| Compound | Space group | Case | Method | Remark | Result | lab value |
|---|---|---|---|---|---|---|
| In2SeS | No. 164 | neutral vacant Se site (VSe), 32-atom supercell, referenced to the pure elements | PBE+D3(BJ) | - | defect formation energy 2.14 eV | - |
| (100) theta-Al2O3 surface | - | thickness t = 22.9 Å | PBE | - | calculated smallest direct gap 4.707 eV | bulk Al2O3 (R-3c): band gap 8.8 eV |
| Al5InP2As3Sb | No. 8 | - | B3LYP | doubtful: it includes the strain energy of another functional's geometry | energy of mixing from In6P2As3Sb and Al6P2As3Sb in the Cm structure 17.39 meV/atom | - |
| (0001) 4H-Ag surface | No. 194 | thickness t = 4.8 Å | PBEsol | - | work function 4.69 eV | Ag (fcc, Fm-3m): work function 4.26 eV |
| (100) BCT-ZnO surface | - | thickness t = 11.0 Å | HSE06@PBE | - | calculated band gap 2.76 eV | bulk ZnO (wurtzite, P63mc): band gap 3.37 eV (bulk) |
| SnZnSe2 | R3m | - | LDA | - | hole mass (harmonic mean over directions) 0.333 m_e | - |
| CdSn2O3 | No. 12 | - | r2SCAN | - | volume 17.7 Å³/atom | - |
| (111) fluorite-type PtSn2 surface | - | thickness t = 3.8 Å | PBE | - | surface energy 0.58 J/m2 | - |
| TiGe2O6 | C2 | (001) surface, 17.3 Å film | r2SCAN | - | ionization energy 8.59 eV | - |
| tetragonal ZrOS | P4/nmm | neutral Zr vacancy, 24-atom cell, from the pure elements | PBEsol | doubtful: it includes the strain energy of another functional's geometry | defect formation energy 10.54 eV | - |
| D019 Ti3Ga | - | Mn replacing Ti (MnTi), 1/18 substitution | r2SCAN | - | lattice constant a 5.676 Å; lattice constant c 4.608 Å; mean distance from the doped site to its 12 nearest neighbours 2.825 Å; change in volume per atom -0.483 % | - |
| Ni2GeSi | No. 11 | neutral vacant Ni site (VNi) (site 1 of 2), 32-site supercell | r2SCAN | - | density of states within about 0.4 eV of the Fermi level 0.304 states/eV per atom | - |
| (11-20) ZnPtAs2 surface | No. 160 | thickness t = 4.0 Å | PBE | doubtful: it includes the strain energy of another functional's geometry | surface energy 0.30 J/m2 | - |
| Zr2CO | R-3m | - | PBEsol | - | lattice constant a 3.259 Å; lattice constant c 16.12 Å | - |
| KLaTi2O6 | No. 8 | Hf replacing Ti (HfTi) (site 2 of 2), 1/6 substitution | PBE | - | lattice constant a 5.633 Å; lattice constant b 5.619 Å; lattice constant c 7.981 Å; mean distance from the doped site to its 6 nearest neighbours 2.078 Å; change in volume per atom 2.752 % | - |
| MgZn3S4 | No. 6 | - | PBEsol | - | lattice constant a 6.279 Å; lattice constant b 3.833 Å; lattice constant c 6.662 Å | - |
| Ge2NBr | No. 31 | - | r2SCAN | doubtful: it includes the strain energy of another functional's geometry | energy of formation -0.03 eV/atom | - |
| AlInGa2O6 | No. 146 | - | HSE06 | - | calculated widest gap near the Fermi level 4.464 eV; calculated gap between filled and empty levels 4.464 eV | - |
| NbWCN | No. 25 | - | PBE | - | density of states within about 0.4 eV of the Fermi level 0.125 states/eV per atom | - |
| Hf2ZrN4 | Fd-3m | - | revPBE | - | mean electron mass 0.27 m_e | - |
| Fe5Co3 | No. 229 | neutral vacant Fe site (VFe) (next to 8 Fe), 32-atom simulation cell, Co-rich chemical potentials | PET-OMat-S (machine-learned potential) | - | defect formation energy 1.59 eV | - |
| As2Sb2SeTe5 | No. 6 | - | PBEsol+D3(BJ) | doubtful: the gap is so narrow that the bands may be crossed or inverted | calculated smallest direct gap 0.130 eV | - |
| InGaSe2 | No. 164 | nanosheet, layer number N = 1 | LDA | doubtful | electron affinity 4.60 eV | - |
| Pd2CoCuIn8 | No. 89 | - | r2SCAN | - | density of states within about 0.4 eV of the Fermi level 0.493 states/eV per atom | - |